DFT results

Ga<sub>6</sub>Pt<sub>7</sub>Sc<sub>4</sub> (space group R-3m); DFT (r2SCAN); volume: 17.7 Å³/atom
LuB2C2 (space group I4/mcm); DFT (r2SCAN); volume: 9.7 Å³/atom; vs measured: LuB2C2 (P4/mbm): volume 9.76 Å³/atom (diffraction)
InHfB (space group P-3m1); DFT (r2SCAN); calculated band gap: 0.00 eV
ErIr3B2 (space group P6/mmm); DFT (r2SCAN); energy of formation: -0.77 eV/atom
W<sub>2</sub>TaC<sub>3</sub> (space group P6<sub>3</sub>/mmc); DFT (r2SCAN); energy of formation: -0.14 eV/atom
Cr<sub>2</sub>MnTeS<sub>3</sub> (space group Cm); DFT (r2SCAN); energy of formation: -0.88 eV/atom
ordered Cu3Ta0.5Nb0.5Se4 (space group F-43m, No. 216); hybrid DFT (HSE06); net moment: 0.00 μB/atom
Mg2CrRuO6 (space group R3); DFT (r2SCAN); net moment: 0.00 μB/atom
MnYbB<sub>4</sub> (space group Cmmm); DFT (r2SCAN); shear modulus: 195.3 GPa; Young's modulus: 434 GPa
MnAlSb2O6 (space group P1); r2SCAN+rVV10; shear modulus: 29 GPa; Young's modulus: 71 GPa
Ta<sub>2</sub>ZrSi (space group I4<sub>1</sub>/amd); DFT (PBE); net moment: 0.00 μB/atom
InMg<sub>2</sub> (space group P-62m); DFT (r2SCAN); energy of formation: -0.13 eV/atom
Si<sub>2</sub>H<sub>6</sub>S (space group Pnn2); hybrid DFT (HSE06); calculated band gap: 5.27 eV
BeZr6I12 (space group R-3); hybrid DFT (HSE06); calculated least direct gap: 1.39 eV
CaB<sub>2</sub>C<sub>2</sub> (space group I4/mcm); DFT (r2SCAN); density: 2.70 g/cm³
GaAu<sub>4</sub>K (space group Cmcm); DFT (r2SCAN); net moment: 0.00 μB/atom